DFT results

[r²SCAN+rVV10] As4 Hg3 I2 O12 (space group P-1): calculated bandgap = 1.4 eV
[r²SCAN+rVV10] Ge1 Te4 Y2 (space group P4/mmm): formation energy per atom = -1.0 eV per atom
[DFT-PBEsol] boron suboxide (space group R-3m): net magnetization = 0.0 μB/atom
[DFT-r2SCAN] Ni1 Pd2 (space group P4/mmm): K0 = 188 GPa
[DFT-r2SCAN] Al1 Mn5 Ti3 (space group C2/m): formation energy per atom = -0.2 eV per atom
[DFT-r2SCAN] Mn1 Pd2 (110) surface (space group P4/mmm): surface formation energy = 1.7 J m⁻²
[DFT-r2SCAN] HfPt2In3 (space group R3m): net magnetization = 0.0 μB/atom
[DFT-HSE06] BaB3C2N (space group Cmcm): calculated bandgap = 0.0 eV
[DFT-r2SCAN] Mn2ZnGa (space group I4/mmm), (100) surface: surface formation energy = 1.4 J m⁻²
[r²SCAN+U] perovskite calcium manganite (space group Pnma): largest altermagnetic splitting between spin-up and spin-down bands = 0.16 eV, average AM spin splitting = 0.021 eV, energy of the lowest non-altermagnetic order relative to the lowest altermagnetic order = 0.5 meV per magnetic atom
[r²SCAN+rVV10] Fe2 S7 Zr1 (space group Amm2): calculated smallest valence-to-conduction band separation at the same k-point = 0.37 eV
[DFT-r2SCAN] B2 Y3 (space group Pmma): formation energy per atom = -0.4 eV per atom
[DFT-r2SCAN] Ba1 Mo1 Se4 (space group P4/nbm): calculated smallest valence-to-conduction band separation at the same k-point = 0.73 eV
[r²SCAN+U] Cd2 Co1 O4 (space group Fd-3m): calculated bandgap = 1.0 eV
[DFT-r2SCAN] Co1 Ge2 Mn1 (space group P2₁/m): highest magnetic moment on any atom = 3.43 μ_B, saturation magnetization = 0.00 T, abs(P(EF)) = 0.00 %, energy change from FM to the most stable non-FM ordering = -8 meV per magnetic atom
[DFT-r2SCAN] Fe2 Ir3 Ti1 (space group P-3m1): calculated density = 14.69 g/cm³, energy relative to competing phases = 109 meV atom⁻¹, cohesive energy per atom = 6.32 eV per atom, total DOS at the Fermi energy = 0.68 per eV per atom
[r²SCAN+U] F1 Li1 Mn1 O1 (space group P3m1): highest magnetic moment on any atom = 3.93 μ_B, saturation magnetization = 0.00 T, energy change from FM to the most stable non-FM ordering = -122 meV per magnetic atom
[DFT-r2SCAN] Ge1 Pt2 Ti1 (space group Imm2), without spin polarization: average volume per atom = 17 A^3/atom
[DFT-r2SCAN] YNb3O6 (space group P1): calculated density = 5.89 g/cm³, cohesive energy per atom = 6.88 eV per atom
[DFT-r2SCAN] zinc pyrovanadate (space group P-1): average volume per atom = 13 A^3/atom [observed: Zn2V2O7 (C2/m): volume 12.71 Å³/atom (diffraction)]
[DD-r²SCANH with spin-orbit coupling] corundum-type Mg₄Nb₂O₉: Eg^dir − Eg (DD-r2SCANH) = 0.00 eV
[r²SCAN+rVV10] As2 Ba1 Ge2 In2 (space group P-3m1): net magnetization = 0.0 μB/atom
[a fit to the RPA's screening (on r²SCAN's bands)] LBO (lithium triborate): inverse screening length = 1.46 Å⁻¹
[DFT-r2SCAN] Cs2Au3 (space group Immm): K0 = 33 GPa